Cs3KF4 (Cmmm) was studied in r2SCAN meta-GGA, where its calculated minimum direct band gap equals 6.09 eV. Within r2SCAN+rVV10, GeS (germanium(II) sulfide) (P63mc) is found to have a calculated minimum direct band gap of 1.82 eV. Experiment gives GeS (Pnma) a smallest direct gap of 1.7 eV (single crystal, 20 K, photoreflectance).